Simulation summary

At the PBE level, 6H-zinc sulfide shows a volume of 20 Å³/atom. As measured, ZnS (4-layer polytype, P63mc) has a volume of 19.81 Å³/atom (diffraction).

At the HSE03 level, SnTi₂Ba₃O₉ (space group Cmmm) shows a computed band gap of 3.5 eV.

At the PET-OMAD-S (machine-learned potential) level, Sn₂Cd₄S₄TeSe (space group Amm2) shows a lowest optical phonon at the zone centre (negative if imaginary) of 18.94 cm⁻¹.

According to PBEsol, ScTaNb2Mn2 (space group Imm2) (-3% biaxial strain in the (001) plane, other dimensions held) has a computed band gap of 0.0 eV.